Simulation summary

## KBiS2 (space group R-3m)
DFT-HSE06 results
calculated energy gap: 2.1 eV
expt.: band gap = 1.55 eV (powder, diffuse reflectance)

## CaGeP2 (space group I-42d)
DFT-HSE06 results
calculated energy gap: 1.5 eV